Calculated properties

ZnAg2Ni (P4/mmm) was studied in r²SCAN, where its theoretical band gap equals 0.0 eV.
ordered In0.8Al0.2P (R3m) ((10-10) in-plane biaxial strain of -2.4%) was studied in PET-OMat-S (machine-learned potential), where its volume equals 24 Å³ per atom.
In the lab, ZnV2O6 (C2) shows a volume of 11.07 Å³/atom (diffraction). ZnV2O6 (zinc metavanadate) (C2/m) was studied in SevenNet-0 (machine-learned potential), where its volume equals 14 Å³ per atom.
Within LDA, NiMo (P4/mmm) is found to have a resistivity times mean free path, ρλ (in the basal plane) of 4.604 10⁻¹⁶ Ω m² and a resistivity times mean free path, ρλ (along c) of 7.386 10⁻¹⁶ Ω m².
Within GGA-PBEsol, Sn4In2CuAg9 (Cm) (+2% strain applied along the [100] axis) is found to have a longest distance from Cu to its first shell of neighbours of 3.435 Å and a mean transverse strain of -0.663 %.
Within GGA-PBEsol, ordered CdS0.5Se0.5 (R-3m) is found to have a formation energy of -0.5 eV per atom.
Within LAK, SnGeSi2O8 (Immm) is found to have a hole mass (harmonic mean over directions) of 1.380 m_e.
Within LDA, Al2NP (R3m) (+3% biaxial strain in the (0001) plane) is found to have an energy relative to the unstrained cell of 17.35 meV/atom and a mean in-plane stress, positive in tension of 6.213 GPa.
Within GGA-PBE, Ti2W2NiCu3 (I4mm) is found to have a formation energy of 0.1 eV per atom.
Within PBE+U, Na10EuPb12 (I-43m) is found to have a volume of 34 Å³ per atom.
1T-TiSe2 (P-3m1) was studied in r²SCAN, where its density of states within about 0.2 eV of the Fermi level equals 0.244 states/eV per atom and its mean Fermi velocity equals 3.917 10⁵ m/s.
Within MACE-MPA-0 (machine-learned potential), Ni2Co3Si10 (R-3m) is found to have a bulk modulus of 184 GPa.
ordered Ga0.75In0.25Sb (R3m) was studied in GGA-PBEsol (remark: doubtful: the cell isn't fully relaxed; without LO-TO splitting), where its highest zone-center phonon frequency equals 248 cm⁻¹.
Within GGA-PBE, cubic Laves phase Pd2Sr (Fd-3m) is found to have a lowest optical phonon at the zone centre (negative if imaginary) of 78.80 cm⁻¹.
In3P2Sb (P3m1) was studied in GGA-PBE, where its bulk modulus equals 49 GPa.
Within LDA, ThO2 (thorium oxide) (P4_2/mnm) is found to have an energy relative to the fluorite structure of 283.9 meV/atom.
Within r2SCAN+rVV10, SnVSe4 (P-3m1) is found to have a density of states within about 0.2 eV of the Fermi level of 0.412 states/eV per atom, a spin polarisation near the Fermi level of 73.78 % and a largest spin moment on one atom of 1.424 μB.
ordered PtS0.5Se1.5 (P3m1) was studied in PBE+D3(BJ), where its theoretical band gap equals 0.0 eV.
Within GGA-PBE, Co6B2Pb5 (P-62m) is found to have a net magnetic moment of 0.0 μB per atom.
Measurements on CaF2 (Fm-3m) find an electronic permittivity of 2.05 and a size of the birefringence of 0.0025 (evaporated film, from columnar microstructure, optic axis normal to film). Measurements on CaF2 (fluorspar, Fm-3m) find a refractive index of 1.434 (at 589 nm). Within LDA, CaF2 (calcium difluoride) (P4_2/mnm) is found to have a mean electronic relative permittivity of 2.170, a long-wavelength refractive index (mean over directions) of 1.473 and a birefringence (extraordinary less ordinary index) of 0.037.
A 2D sheet of SnNbS4 was studied in LDA, where its work function equals 5.8 eV.
wurtzite aluminium nitride was studied in revPBE, where its lowest optical phonon at the zone centre (negative if imaginary) equals 236.2 cm⁻¹.
Measurements on LiNbO3 (R3c) find a shear modulus of 68 GPa, a Young's modulus of 170 GPa, a Poisson's ratio of 0.25 and a longitudinal speed of sound of 6570 m/s. Within GGA-PBEsol, LiNbO3 (lithium metaniobate) (P4/mbm) is found to have a shear modulus (Hill average) of 99.69 GPa, a Young's modulus (Hill average) of 245.6 GPa, an energy relative to the R3c structure of 100.5 meV/atom, a Poisson's ratio (Hill average) of 0.232 and a longitudinal speed of sound in a polycrystal of 8.078 km/s.
In the lab, unstrained SrTiO3 (Pm-3m) shows a band gap of 3.2 eV (298 K). Within r²SCAN, tausonite (strontium titanium oxide) ((001) in-plane biaxial strain of +2%) is found to have a theoretical band gap of 2.3 eV.